DFT results

compound, symmetry, theory, remark, result, measured
Ba2BiI, No. 166, hybrid DFT (HSE06), doubtful: it includes the strain energy of another functional's geometry, formation enthalpy -1.56 eV per atom, -
orthorhombic BaTiO3, -, optPBE-vdW, -, volume per atom 13.4 Å3/atom, volume 12.87 Å³/atom (diffraction)